Simulation summary

Within r2SCAN, orthorhombic ordered Ta0.5Nb0.5B2 [Pmma] ((2,2) superlattice) is found to have an electron-phonon coupling constant λ of 0.911 and an electrons' mean free path at 300 K of 5.964 nm. Within PBEsol, Ca2Ta2O7 [Fd-3m] (-3% uniaxial strain along [111]) is found to have a calculated band gap of 2.35 eV. Within PBEsol, monoclinic ordered Ga1.5Al0.5NP [Cm] is found to have an energy of formation of -0.41 eV per atom. Sr3CaO4 [P-43m] was studied in PBEsol, where its longitudinal speed of sound in a polycrystal equals 4.881 km/s, its transverse speed of sound in a polycrystal equals 2.016 km/s and its elastic Debye temperature equals 249.4 K. Within PBEsol+D3(BJ), wurtzite magnesium telluride is found to have a volume of 32.8 Å³ per atom. As measured, it has a volume of 33.00 Å³/atom (diffraction). monoclinic NbSn2PtSe8 [P2/m] (in the unit cell of NbSn2PtS8) was studied in rVV10, where its lowest optical phonon at the zone centre (negative if imaginary) equals -107.8 cm⁻¹. K2CdSnS4 [I-4] was studied in PBEsol, where its energy of formation equals -0.87 eV per atom. cubic Ru4Al3Ge [Im-3m] was studied in r2SCAN, where its density of states within about 0.4 eV of the Fermi level equals 0.608 states/eV per atom, its shear modulus (Hill average) equals 120.1 GPa, its Young's modulus (Hill average) equals 307.3 GPa, its highest zone-centre vibration of the computed cell equals 356.5 cm⁻¹, its energy of mixing from RuAl and RuGe in the Pm-3m structure equals -47.47 meV/atom and its Poisson's ratio (Hill average) equals 0.279.